tetrahedrite Cu$_{12}$Sb$_4$S$_{13}$ | r2SCAN | average volume per atom 18.9 A^3/atom [expt.: volume 19.00 Å³/atom (295 K, diffraction)]
CoSb3 in Im-3 | PBEsol | average volume per atom 22.7 A^3/atom [expt.: volume 23.69 Å³/atom (diffraction)]
tetragonal spinel manganomanganic oxide | r2SCAN | average volume per atom 11.1 A^3/atom [expt.: volume 11.22 Å³/atom (diffraction)]
Lu5Ge3 in P63/mcm | r2SCANh | average volume per atom 22.9 A^3/atom
wurtzite aluminium nitride | optB86b-vdW | average volume per atom 10.6 A^3/atom [expt.: volume 10.43 Å³/atom (diffraction)]
K$_2$O$_2$ (dipotassium peroxide) in Cmce, orthorhombic | B3LYP | average volume per atom 19.6 A^3/atom [expt.: volume 19.10 Å³/atom (diffraction)]
Heusler Pd$_2$TiSn in Fm-3m, cubic | BLYP | average volume per atom 17.8 A^3/atom
witherite (BaCO3) in Pnma | r2SCAN | average volume per atom 15.3 A^3/atom [expt.: volume 15.22 Å³/atom (diffraction)]
Zn$_2$MoO$_4$(SeO$_3$) in P2$_1$, monoclinic | PBE | average volume per atom 15.0 A^3/atom [expt.: volume 13.87 Å³/atom (293 K, diffraction)]
CdI2-type cobaltous bromide | PBE0 | average volume per atom 28.6 A^3/atom
phenakite-type lithium orthomolybdate | MS2 | average volume per atom 13.4 A^3/atom [expt.: volume 13.49 Å³/atom (150 K, diffraction)]
ZrSi2 in Cmcm | PBE | average volume per atom 16.8 A^3/atom [expt.: volume 16.71 Å³/atom (diffraction)]
double perovskite barium nickel tungstate | r2SCAN | average volume per atom 13.2 A^3/atom [expt.: volume 13.11 Å³/atom (diffraction)]
beta-tripotassium hexafluoroaluminate in I4/m, tetragonal | HSE06+D3 | average volume per atom 14.8 A^3/atom
BaIn2O4 in P21/c | PBE0 | average volume per atom 14.7 A^3/atom [expt.: volume 14.68 Å³/atom (diffraction)]
Mo$_2$S$_3$ (molybdenum(III) sulfide) in P2$_1$/m, monoclinic | r2SCAN+rVV10 | average volume per atom 16.5 A^3/atom [expt.: volume 16.48 Å³/atom (diffraction)]
TeCl4 in C2/c | MS2 | average volume per atom 33.8 A^3/atom [expt.: volume 29.59 Å³/atom (173 K, diffraction)]
FePS$_3$ (iron thiophosphate) in C2/m, monoclinic | PBE | average volume per atom 22.4 A^3/atom [expt.: volume 19.57 Å³/atom (diffraction)]
Sc$_2$Co in I4/mcm, tetragonal | MACE-MPA-0 (a learned potential that was trained on PBE), at its own relaxed structure and not DFT's | average volume per atom 18.2 A^3/atom [expt.: volume 19.04 Å³/atom (diffraction)]
K$_3$Cr$_2$P$_3$S$_{12}$ in P2$_1$/c, monoclinic | vdW-DF-cx (remark: it relaxed far from the starting structure) | average volume per atom 25.6 A^3/atom [expt.: volume 25.68 Å³/atom (diffraction)]
tiemannite (mercury(II) selenide) | revTPSS | average volume per atom 29.7 A^3/atom [expt.: volume 28.07 Å³/atom (diffraction)]
cubic Laves phase GdRh$_2$ | r2SCAN+rVV10 | average volume per atom 17.5 A^3/atom
Re3B in Cmcm | r2SCANh | average volume per atom 12.2 A^3/atom [expt.: volume 12.21 Å³/atom (diffraction)]
K$_2$EuSiSe$_5$ in P2$_1$/c, monoclinic | PBE+D3 | average volume per atom 27.4 A^3/atom [expt.: volume 28.44 Å³/atom (171 K, diffraction)]